Calculations on the palladium platinum selenide Pd₃Pt₅Se₈ in P2/m (temperature: 300, grain: 50) with DFT-r2SCAN (remark: without scattering by electrons) yield a lattice thermal conductivity in its best direction at 300 K by the Boltzmann equation in r2SCAN of 13.20 W/(m K), a mean lattice thermal conductivity with one isotope of each element at 300 K by the Boltzmann equation in r2SCAN of 12.84 W/(m K), a lattice thermal conductivity along a at 300 K by the Boltzmann equation in r2SCAN of 12.61 W/(m K), a lattice thermal conductivity along b at 300 K by the Boltzmann equation in r2SCAN of 12.28 W/(m K) and a lattice thermal conductivity along c at 300 K by the Boltzmann equation in r2SCAN of 12.96 W/(m K).
With r²SCAN+rVV10, we obtain for the (12-32) facet of neodymium aluminate in R-3c a surface energy of 2.0 J/m².
Calculations on the magnesium beryllium telluride MgBe₃Te₄ in P2₁ with r²SCAN+rVV10 yield a formation energy of -0.6 eV per atom.
Calculations on the (110) facet of α-PbO2-type germanium dioxide with DFT-PBEsol yield a surface energy of 1.3 J/m².
Calculations on Sc₆Ir₁₂Ga₂Al₃Sn in P4/mmm with DFT-r2SCAN yield a density of 13.24 g/cm³, an energy above competing phases of 21 meV/atom, a cohesive energy of 6.34 eV/atom and a states at Fermi level of 0.31 per eV per atom.
Calculations on Tl₂PdAs₄Se₈ in C2/c with r²SCAN+rVV10 yield a shear modulus of 8 GPa and a Young's modulus of 22 GPa.
Calculations on the (101) facet of TlGe₂Te₃ in Imm2 with DFT-r2SCAN yield a surface energy of 0.1 J/m².
With r²SCAN+rVV10, we obtain for alpha-iron oxyhydroxide a volume of 9 Å³ per atom. Measurements on it find a volume of 8.55 Å³/atom (298 K, diffraction).
With r²SCAN, harmonic, we obtain for potassium fluoride in P6₃/mmc a lowest optical phonon at Γ (negative if imaginary) by r2SCAN of 117 cm⁻¹, a highest phonon at Γ without the LO shift by r2SCAN of 288 cm⁻¹, a lowest phonon among the waves that double the cell (negative if imaginary) by r2SCAN of 70 cm⁻¹, a most imaginary phonon (negative, or 0 if there is none) by r2SCAN of 0 cm⁻¹, a top of the phonon spectrum by r2SCAN of 336 cm⁻¹ and a mean phonon frequency by r2SCAN of 168 cm⁻¹. In experiments on KF (Fm-3m), the highest zone-centre phonon is 185.8 cm⁻¹.
Calculations on the calcium tantalum nitride CaTaN₂ in R-3m with DFT-PBEsol yield a volume of 12 Å³ per atom.
With r²SCAN+U, we obtain for scheelite praseodymium orthovanadate (remark: 4f moments left out) a net magnetic moment of 0.0 μB per atom.
With Meep, on r²SCAN+U with the gap of HSE06, we obtain for Rh11VO18 in P-3 a wire-grid extinction ratio at 365 nm of 37.1 dB and a wire-grid transmittance at 365 nm of 59 %.
With Boltzmann equation in PET-MAD, on a structure that the potential relaxed and DFT didn't, we obtain for the zinc aluminum tin antimonide ZnAl₂SnSb₄ in I-4 (temperature: 300) a mean lattice thermal conductivity at 300 K by the Boltzmann equation in a learned potential of 22.07 W/(m K), a lattice thermal conductivity in its best direction at 300 K by the Boltzmann equation in a learned potential of 22.94 W/(m K), a lattice thermal conductivity in its worst direction at 300 K by the Boltzmann equation in a learned potential of 20.32 W/(m K), a ratio of the best direction's lattice thermal conductivity to the worst's at 300 K by the Boltzmann equation in a learned potential of 1.13, a mean lattice thermal conductivity with one isotope of each element at 300 K by the Boltzmann equation in a learned potential of 22.52 W/(m K) and a mean width of the phonons, as a share of their frequency, at 300 K by the Boltzmann equation in a learned potential of 0.63 %.
Calculations on CaBe2Zn9 in I41/amd with linear response in r²SCAN yield an electron-phonon coupling λ of 0.24.
Calculations on ordered W₀.₅Mo₀.₅S₄ in P1 with vdW-DF-cx yield a volume of 23 Å³ per atom.
With DFT-r2SCAN, we obtain for the beryllium gold aluminum oxide Be₂AuAlO₄ in P-3m1 a volume of 9 Å³ per atom.
With DFT-r2SCAN, we obtain for Cs₂SnBr₂F₂ in Pnma a net magnetic moment of 0.0 μB per atom.
With DFT-r2SCAN, we obtain for BaOs2P2 in I4/mmm a bulk modulus of 105 GPa.
Calculations on SbBrF₂ in Pca2₁ with HSE06, on the structure from r²SCAN+D4, of the electrons alone, at long wavelengths yield a refractive index in HSE06 of 1.798 and a birefringence in HSE06 of 0.342.
With DFT-r2SCAN, we obtain for SrAu₂Al intermetallic in Pnma a volume of 22 Å³ per atom.
Calculations on the strontium lanthanum oxide Sr₂LaO₃ in P-3m1 with DFT-r2SCAN yield a volume of 17 Å³ per atom.
With DFT-r2SCAN, we obtain for Mo₅Si₂As in I4/mcm a volume of 15 Å³ per atom.
Calculations on Cu2TaNb3O11 in P-1 with r²SCAN+U yield a density of 6.01 g/cm³.
With HSE06+D3, we obtain for AsP in Cmc2₁ (temperature: 300) a lattice thermal conductivity along c at 300 K by the Boltzmann equation in HSE06 of 14.96 W/(m K).
With DFT-r2SCAN, we obtain for Cu₂ZnSiSeS₃ in Cm a lattice thermal conductivity in its best direction at 300 K by the Boltzmann equation in r2SCAN of 7.33 W/(m K).
Calculations on the (11-20) facet of nickel beryllium silicide Ni₃BeSi₄ in R-3m (NM calculation) with DFT-r2SCAN yield a surface energy of 1.6 J/m².
With DFT-r2SCAN, we obtain for CuGa₂AsS₂ in I-4m2 an electron-phonon coupling λ with 0.1 holes per atom in r2SCAN of 0.26, a logarithmic mean energy of the phonons that couple with 0.1 holes per atom in r2SCAN of 13.9 meV, a superconducting temperature by anisotropic theory with 0.1 holes per atom in r2SCAN of 0.0 K and a superconducting temperature with 0.1 holes per atom in r2SCAN of 0.0 K.
With r²SCAN+U, we obtain for the praseodymium nickel oxide Pr₈Ni₄O₁₇ in C2 (remark: 4f moments left out; the magnetic order is undecided) a largest atomic moment of 1.53 μB, a magnetisation of 0.19 T and a lead of parallel spins over the best other order of -1 meV per magnetic atom.
With DFT-r2SCAN, we obtain for the lithium nickel indium oxide Li₂NiIn₂O₅ in C2/c a shear modulus of 76 GPa and a Young's modulus of 191 GPa.
Calculations on the tantalum tungsten nitride TaWN in P4/nmm with r²SCAN, with independent particles yield a film's extinction coefficient k at 365 nm of 2.10 and a film's refractive index n at 365 nm of 3.08.
Calculations on the yttrium bismuth oxide Y₂BiO in P4/nmm with DFT-r2SCAN yield a resistivity at 300 K of a square wire 8 nm wide in r2SCAN of 44.6 μΩ cm.
Calculations on molybdenum difluoride dioxide in Fmm2 with r²SCAN+rVV10 yield a net magnetic moment of 0.0 μB per atom.